PBE run on BeSO4 in I-4 finished: a = 4.603 angstrom, c-axis length = 6.971 angstrom, volumetric mass density = 2.362 g/cc, avg. NN distance rNN = 1.507 angstrom; vs lab value: a = 4.49, c = 6.9 Å (diffraction), density = 2.5 g/cm³ (tetragonal, 298 K)
PET-OMat-S (machine-learned potential) run on ZnMnSSe in R3m, #160 (remark: not the ground state; without LO-TO splitting) finished: highest Γ-point phonon frequency = 215 cm⁻¹
HSEsol run on Al4TeSe2S in P3m1, #156 finished: calculated band gap = 1.23 eV
PET-MAD-S 1.6 (machine-learned potential) run on ordered Ta0.5Nb0.5Mo in P2/m, #10 (remark: without LO-TO splitting) finished: highest Γ-point phonon frequency = 202 cm⁻¹
PET-OMat-S (machine-learned potential) run on ordered Hf0.6Ti0.4N in R-3m, #166, uniaxial [0001] strain of +2% finished: atomic volume = 11.0 Å3/atom
r2SCAN+D3(BJ) run on ordered Hf0.25Zr0.75O2 in Pmm2, #25 finished: heat of formation = -3.73 eV atom⁻¹
HSE06 run on MoS2, two-dimensional structure finished: ionization potential (IP) = 6.30 eV
LAK run on MoNbCo6 in P4/mmm (remark: doubtful: it includes the strain energy of another functional's geometry) finished: heat of formation = 0.44 eV atom⁻¹
PBE run on Sc2Te3, two-dimensional structure, +2% uniaxial strain along the shortest lattice vector (remark: doubtful) finished: electron effective mass m* = 0.52 m_0
r2SCAN run on L12 ScPt3 in Pm-3m finished: elastic stiffness coefficient c44 = 123.2 GPa, νH = 0.301, polycrystalline longitudinal sound velocity = 4.626 km/s, shear sound speed (polycrystalline) = 2.469 km/s, Debye temperature (elastic) = 327.2 K
PBEsol run on In7AlP3Sb5 in P3m1, #156, ε_biax = +0.8% in the (0001) plane finished: (0001) out-of-plane strain = -0.448 %
PBE run on ordered GaTe0.5Se0.5, two-dimensional structure, +1.5% uniaxial strain along the shortest lattice vector finished: strain-induced change in total energy = 1.211 meV atom⁻¹, 2D uniaxial stress σ (positive in tension) = 0.831 N/m
HSE06@PBE run on Bi3SbSe6, two-dimensional structure finished: ionization potential (IP) = 6.10 eV
WC run on NbTe2, two-dimensional structure finished: vacuum work function = 4.64 eV
PBEsol run on ordered Si0.5Ge0.5 in R-3m, #166 finished: a = 3.929 angstrom, c-axis length = 19.26 angstrom, volumetric mass density = 3.898 g/cc, avg. NN distance rNN = 2.397 angstrom, smallest first-neighbour distance of germanium = 2.407 angstrom, d_max from Ge to its first coordination shell = 2.427 angstrom
PBEsol run on CoAuSn2 in P-3m1, #164, with the lattice vectors of CoCuSn2 finished: calculated band gap = 0.00 eV